formula & space group & system & functional & remark & calculated band-gap energy [eV] & expt. \\
\hline
ferroelectric orthorhombic ZrO$_{2}$ & - & biaxial ε$_{∥}$ = +3%, (010) plane & revTPSS & - & 4.04 & unstrained ZrO2 (phase not stated): band gap 5.8 eV (indirect) \\
SnGe5Se5Te & P2/m & - & WC & - & 0.00 & - \\
CoNi2 & P-3m1 & - & DFT (r2SCAN) & - & 0.00 & - \\
trigonal Ca$_{2}$PdAu$_{3}$In$_{2}$ & P3m1 & - & DFT (r2SCAN) & - & 0.00 & - \\
tetragonal Cs$_{2}$MnCl$_{5}$Br & I4mm & ↑↑ spin arrangement & hybrid DFT (HSE06) & - & 1.86 & - \\
C6H16Ga2Cl4N2 & P-1 & - & GLLB-SC & - & 7.26 & - \\
tetragonal BaCu$_{2}$S$_{4}$ & I4$_{1}$/a & - & hybrid DFT (HSE06) & - & 0.00 & - \\
tetragonal Fe$_{2}$TlS$_{2}$ & I4/mmm & - & AM05 & - & 0.00 & - \\
Mg2Zn6SeSTe6 & Cm & on the lattice of Cd2Zn6SeSTe6 & WC & - & 1.26 & - \\
monoclinic Mg$_{4}$Zr$_{4}$Pd$_{7}$Pt & Cm & - & DFT (r2SCAN) & - & 0.00 & - \\
cubic PbSe & I$\bar{4}$3m & - & HSEsol & - & 2.72 & PbSe (halite, Fm-3m): band gap 0.27 eV \\
PuPt & R-3m & - & hybrid DFT (HSE06) & not the ground state & 0.00 & - \\
tetragonal CuRuAl$_{2}$ & P4/mmm & - & DFT (r2SCAN) & - & 0.00 & - \\
monoclinic ordered Mg$_{0.5}$Cd$_{0.5}$S & Cm & - & hybrid DFT (HSE06) & - & 3.17 & - \\
AlB2-type CrB$_{2}$ & - & - & HSEsol & - & 0.00 & band gap 0 eV (a metal, no gap) \\
monoclinic ordered Zr$_{0.75}$Hf$_{0.25}$Se$_{0.5}$Te$_{1.5}$ & P2/m & biaxial ε$_{∥}$ = -2.4%, (010) plane & hybrid DFT (HSE06) & - & 0.00 & - \\
C-type Lu$_{2}$Si$_{2}$O$_{7}$ & - & - & DFT (r2SCAN) & - & 5.28 & optical gap 7.15 eV (10 K, exciton peak in synchrotron VUV luminescence excitation) \\
C2Cl4N3P & Cmcm & - & DFT (LDA) & - & 3.41 & - \\
Cs4Ag2AsBi & Amm2 & - & hybrid DFT (HSE06) & - & 1.40 & - \\
B20 PtAl & P213 & +1.5% uniaxial strain along [110] & DFT (LDA) & - & 0.00 & unstrained PtAl (cubic chiral B20 (FeSi type), P213): band gap 0 eV (metallic, no gap) \\
Rb2NaNF6 & Fm-3m & - & GW (G0W0@PBE) & - & 5.62 & - \\
tetragonal Mn$_{5}$Ir & P4/mmm & - & DFT (LDA) & doubtful & 0.00 & - \\
orthorhombic Ta$_{5}$Rh & Cmmm & under uniaxial strain of +3% in the [100] direction & HSE03 & - & 0.00 & - \\
triclinic C$_{6}$H$_{4}$S$_{4}$ & P$\bar{1}$ & P = 4 GPa & TASK & - & 1.78 & - \\
orthorhombic ordered MgS$_{0.25}$Se$_{0.75}$ & Amm2 & - & hybrid DFT (HSE06) & - & 3.67 & - \\
tetragonal BaCu$_{2}$Se$_{4}$ & I4$_{1}$/a & - & HSE12s & - & 0.00 & - \\
monoclinic MnCuSi & Cm & - & hybrid DFT (HSE06) & - & 0.00 & - \\
hexagonal YPd$_{2}$In$_{3}$ & P6/mmm & - & hybrid DFT (HSE06) & - & 0.00 & - \\
tetragonal CaLiGa$_{3}$ & I$\bar{4}$m2 & - & sX-LDA & - & 0.00 & - \\
rhombohedral TiHgS$_{2}$ & R$\bar{3}$m & - & hybrid DFT (HSE06) & - & 0.00 & - \\
tetragonal MgTiO$_{3}$ & I4/m & - & DFT (PBEsol) & - & 3.98 & MgTiO3 (geikielite, R-3): band gap 3.7 eV \\
tetragonal MgB$_{2}$GeN$_{4}$ & I$\bar{4}$2m & - & mBJ & - & 4.58 & - \\